First-principles data

1. HfSiO4 [Cmmm]: PET-OMat-S (machine-learned potential) volume 10.3 Å³/atom; vs measured: HfSiO4 (I41/amd): volume = 10.73 Å³/atom (diffraction)
2. Ti-Nb-Mo compound TiNbMo5 [Fmm2]: MACE-MPA-0 (machine-learned potential) volume 16.2 Å³/atom
3. Fe-Co compound Fe2Co3 [P3m1], -2% uniaxial strain along [0001]: r2SCAN meta-GGA volume 11.1 Å³/atom
4. In3Ga2P2Sb3 [R3m]: GGA-PBEsol volume 28.5 Å³/atom
5. calcium mercury oxide (Ca2HgO3) [Immm]: r2SCAN meta-GGA volume 13.9 Å³/atom
6. Li2MgSiS4 [Aem2]: PET-MAD-S 1.6 (machine-learned potential) volume 20.5 Å³/atom
7. Al4In2P3Sb3 [P3m1]: SG4 volume 26.1 Å³/atom
8. Ta-Ni-Cu-Al compound Ta4NiCu3Al4 [Amm2], at 10 GPa: MACE-MPA-0 (machine-learned potential) volume 13.8 Å³/atom
9. barium arsenide (BaAs3) [C2/m], -2% uniaxial strain along [001]: PET-OMAD-S (machine-learned potential) volume 26.6 Å³/atom
10. Ni5Pt3Ge3Si5 [Cm], at 9 GPa: GGA-PBEsol volume 12.9 Å³/atom
11. SnHfS2Se2 [C2/m]: r2SCAN+rVV10 volume 24.7 Å³/atom
12. C29H23OP [Cc], at 2 GPa: r2SCAN+D3(BJ) volume 8.9 Å³/atom; vs measured: C29H23OP (Cc) at ambient pressure: volume = 10.57 Å³/atom (273 K, diffraction)
13. Co-Pt-Ni-Cu compound CoPtNi2Cu4 [I4mm]: GGA-PBEsol volume 11.5 Å³/atom
14. HfNbAg [I4mm]: MS-PBEl volume 18.7 Å³/atom
15. CoCaS2O8 [C2/m], +1% uniaxial strain along [100]: HSE06 hybrid DFT volume 12.6 Å³/atom
16. W2V12SiGe [Fm-3]: GGA-PBEsol volume 13.4 Å³/atom